First-principles data

1. GeSi2O6 (C2), In substituting for Ge, 1 in 4: PBEsol theoretical widest gap near the Fermi level 4.192 eV, theoretical gap between filled and empty levels 0.000 eV
2. ordered Mg0.5Zn0.5O (C2), neutral magnesium vacancy (V_Mg) (site 2 of 3), 36-atom supercell: PBEsol+D3(BJ) theoretical widest gap near the Fermi level 1.629 eV, theoretical gap between filled and empty levels 0.000 eV [measured: Mg0.5Zn0.5O (alloy, P63mc): band gap 4.5 eV (film)]
3. ordered In0.5Ga0.5S0.25Se0.75 (P3m1), arsenic at the sulfur position (As_S), on 1 of 4 sublattice sites: PBE0+D4 theoretical widest gap near the Fermi level 0.782 eV, theoretical gap between filled and empty levels 0.000 eV
4. Al3 As2 P1 (Cm), cadmium at the aluminum position (Cd_Al) (site 2 of 6), on 1 of 18 sublattice sites: LDA theoretical widest gap near the Fermi level 1.429 eV, theoretical gap between filled and empty levels 0.000 eV
5. Cl1 Mg2 P1 (P3m1), neutral magnesium vacancy (V_Mg) (4-fold site), 36-atom supercell: PBE theoretical widest gap near the Fermi level 1.687 eV, theoretical gap between filled and empty levels 0.000 eV
6. alpha-quartz SiO2: HSE06 theoretical widest gap near the Fermi level 7.671 eV, theoretical gap between filled and empty levels 7.671 eV [measured: band gap 8.6 eV (XPS valence edge plus core-level electron energy loss onset)]
7. ordered Cd0.5Zn0.5Te (P-4m2): PBEsol0 theoretical widest gap near the Fermi level 2.371 eV, theoretical gap between filled and empty levels 2.371 eV
8. B2 N1 P1 (P3m1): revTPSS theoretical widest gap near the Fermi level 0.265 eV, theoretical gap between filled and empty levels 0.265 eV
9. ordered Sn0.5Ge0.25Si0.25O2 (Cmmm), neutral hydrogen in an interstitial position (H_i), 24-atom supercell: r2SCAN theoretical widest gap near the Fermi level 2.203 eV, theoretical gap between filled and empty levels 0.000 eV
10. Cd3 S4 Se2 Zn3 (P3m1), bismuth at the cadmium position (Bi_Cd) (site 2 of 3), on 1 of 9 sublattice sites: LDA (remark: doubtful: the moment doesn't fit the electron count, so bands are partly filled on this k-mesh) theoretical widest gap near the Fermi level 1.308 eV, theoretical gap between filled and empty levels 0.000 eV
11. rutile MgF2 (P42/mnm), neutral F vacancy, under +1.5% of biaxial strain in the (001) plane, 24-atom cell: HSE06@PBE theoretical widest gap near the Fermi level 6.142 eV, theoretical gap between filled and empty levels 1.326 eV, net spin moment of the cell 1 μB, largest spin moment on one atom 0.039 μB [measured: undoped MgF2 (P42/mnm): optical gap 11.8 eV (single crystal)]
12. B1 Na2 O3 Rb1 (Pmmn), hydrogen at the oxygen position (H_O) (5-fold site), 16.7% H doping: HSE06+D3(BJ) (remark: doubtful) theoretical widest gap near the Fermi level 2.740 eV, net spin moment of the cell 0.000 μB, largest spin moment on one atom 0.000 μB
13. Al3 B1 Ga2 N6 (P31m), neutral aluminum antisite on the gallium site (Al_Ga), 36-atom supercell: rSCAN theoretical widest gap near the Fermi level 4.058 eV, theoretical gap between filled and empty levels 4.058 eV
14. Li2 O6 P1 Ta1 (R3), ruthenium at the phosphorus position (Ru_P), on 1 of 4 sublattice sites: PBEsol theoretical widest gap near the Fermi level 1.157 eV, theoretical gap between filled and empty levels 0.485 eV
15. ordered In0.5Ga0.5S, ultrathin sheet: HSE06@PBE theoretical widest gap near the Fermi level 2.740 eV, theoretical gap between filled and empty levels 2.740 eV
16. ordered AlP0.5As0.5 (P3m1), neutral arsenic vacancy (V_As), 36-atom supercell: PBE+rVV10L theoretical widest gap near the Fermi level 0.910 eV, theoretical gap between filled and empty levels 0.000 eV